{"compound": "Al3 Gd1 La2 Te6", "space_group": "P1, no. 1", "method": "r2SCAN", "volume [Å^3/atom]": 29}
{"compound": "Ag1 Sb1 Sn1", "space_group": "Amm2, no. 38", "method": "PBEsol", "volume [Å^3/atom]": 24}
{"compound": "In1 Mg1 Ni1 Sc2", "space_group": "Cmcm, no. 63", "method": "r2SCAN+rVV10", "volume [Å^3/atom]": 20}
{"compound": "Ga2 In1 Nb3 Ru6", "space_group": "Immm, no. 71", "method": "PBEsol", "volume [Å^3/atom]": 15}
{"compound": "N1 O2", "space_group": "P-1, no. 2", "method": "HSE06+D3", "remark": "doubtful: two programs disagree under rVV10", "volume [Å^3/atom]": 14, "experimental value": "N1 O2 (P21/c): volume = 13.54 Å³/atom (228 K, diffraction)"}
{"compound": "CuGa3P2Te2", "space_group": "P-4m2", "method": "r2SCAN+D3(BJ)", "volume [Å^3/atom]": 23}
{"compound": "Bi2 O2 S1", "space_group": "Fmmm, no. 69", "method": "OFR2", "volume [Å^3/atom]": 17}
{"compound": "HfTiSe2Te2", "space_group": "P3m1", "method": "LDA", "volume [Å^3/atom]": 24}
{"compound": "O8 Pb1 Si2 Sn1", "space_group": "Cmmm, no. 65", "method": "PET-OMAD-S (machine-learned potential)", "volume [Å^3/atom]": 10}
{"compound": "Al2 As1 In4 Sb5", "space_group": "P3m1, no. 156", "method": "SCAN", "volume [Å^3/atom]": 32}
{"compound": "Cd4S3Te", "space_group": "Cm", "system": "-0.5% uniaxial strain along [100]", "method": "r2SCAN+rVV10", "volume [Å^3/atom]": 27}
{"compound": "Sn4SSe2Te", "space_group": "P2/m", "method": "HSE06", "volume [Å^3/atom]": 28}